Calculations on a (11-20)-oriented surface of Zn2SeTe (R3m, #160) (8.4 Å thick) with PBE0@PBE yield a computed band gap of 3.20 eV. Measurements on bulk ZnSe0.5Te0.5 (alloy, F-43m) find a band gap of 2.12 eV.

With GGA-PBEsol, we obtain for a (100)-oriented surface of CoNbO4 (C2/m, #12) (11.5 Å thick) a computed band gap of 0.00 eV.

With GGA-PBE, we obtain for LaCuOS (P4/nmm, #129) a computed band gap of 1.69 eV. In experiments on it, the band gap is 3.1 eV (ZrCuSiAs type, direct).

Calculations on In2Te5 (Cmc21) with HSE06@PBE yield a computed band gap of 1.07 eV.

Calculations on a sheet of SiC (P-6m2) (3 layers) with GLLB-SC yield a computed band gap of 3.93 eV. As measured, bulk SiC (3C) has a band gap of 2.3 eV (indirect; same value listed for 0 K and room temperature).

With GGA-PBEsol, we obtain for a (10-10)-oriented surface of quartz (SiO2) (P3_121, #152) (5.7 Å thick) a computed band gap of 3.45 eV. When bulk SiO2 (quartz, P3121) is measured, the band gap is 9.0 eV (approximate).

Calculations on alpha-CdSO4 (Pmn2_1, #31) with r2SCANh+D4 yield a computed band gap of 5.03 eV.

With GGA-PBEsol, we obtain for the (100) surface of In3As2Sb (Imm2) (8.9 Å film) a computed band gap of 0.83 eV.

With PBEsol+D3(BJ), we obtain for Bi2Te3 (R-3m, #166) a computed band gap of 0.26 eV. When it is measured, the band gap is 0.15 eV (300 K).

Calculations on a (110)-oriented surface of chalcopyrite AgGaSe2 (6.4 Å thick) with GGA-PBEsol yield a computed band gap of 1.38 eV. When bulk AgGaSe2 (I-42d) is measured, the band gap is 1.7 eV (optical absorption edge).

Calculations on the (11-20) surface of GaAlB2N4 (P3m1) (5.8 Å film) with HSE06@PBE yield a computed band gap of 3.23 eV.

Calculations on a (11-20)-oriented surface of In3GaAlP5 (R3m, #160) (4.0 Å thick) with r²SCAN yield a computed band gap of 2.25 eV.

With GGA-PBEsol, we obtain for a (100)-oriented surface of InBi (P4/nmm, #129) (7.5 Å thick) a computed band gap of 0.00 eV.

Calculations on Sb2Sn2O7 (Fd-3m, #227) with PBE0@PBE yield a computed band gap of 3.79 eV.

With HSE06@PBE, we obtain for a sheet of PtPdSe2S2 (Pc) (2 layers) a computed band gap of 1.69 eV.

With HSE06@PBE, we obtain for NaH (Fm-3m) a computed band gap of 4.81 eV.

With r²SCAN, we obtain for Ti2WSi3Ge3 (C2) a computed band gap of 0.00 eV.

Calculations on a sheet of MoSeTe (R3m) (2 layers) with rVV10 yield a computed band gap of 0.67 eV.

Calculations on In2GaAsP2 (Cc, #9) with HSE06+D3(BJ) yield a computed band gap of 1.53 eV.

Calculations on Ge2PBr (Pmn21) with HSEsol yield a computed band gap of 1.54 eV.

Calculations on Si2GeN4 (P21/m) with PBE0@PBE yield a computed band gap of 6.13 eV.

With revTPSS, we obtain for a (11-20)-oriented surface of Mg4SSe3 (P-6m2, #187) (11.1 Å thick) a computed band gap of 2.55 eV.

Calculations on WTiSe4 (Pmma) with PBE+D3(BJ) yield a computed band gap of 0.00 eV.

With HSE, we obtain for a (001)-oriented surface of VNbSe4 (P2_1/c, #14) (11.5 Å thick) a computed band gap of 0.00 eV.